{"formula": "bixbyite In2O3", "case": "single point on the r2SCAN geometry", "xc": "r²SCAN with independent particles and HSE06's gap, where absorption reaches 1 per μm", "calculated Eg (optical) [eV]": 3.35, "expt.": "band gap = 2.9 eV (bixbyite, direct)"}
{"formula": "In2BP3O12", "sg": "P6_3/m", "case": "single point on the r2SCAN geometry", "xc": "r²SCAN with independent particles and HSE06's gap, where absorption reaches 1 per μm", "calculated Eg (optical) [eV]": 6.75}
{"formula": "orthorhombic perovskite GaLaO3", "case": "single point on the r2SCAN geometry", "xc": "r²SCAN with independent particles and HSE06's gap, where absorption reaches 1 per μm", "remark": "by direct transitions alone, 0.17 eV above the indirect gap", "calculated Eg (optical) [eV]": 5.59, "expt.": "band gap = 4.4 eV"}
{"formula": "orthorhombic PbBr2", "case": "at the r2SCAN+rVV10 geometry", "xc": "r²SCAN+rVV10 with independent particles and HSE06's gap, where absorption reaches 1 per μm", "remark": "by direct transitions alone, 0.12 eV above the indirect gap", "calculated Eg (optical) [eV]": 4.18, "expt.": "optical gap = 3.97 eV (8 K, polarized reflectance)"}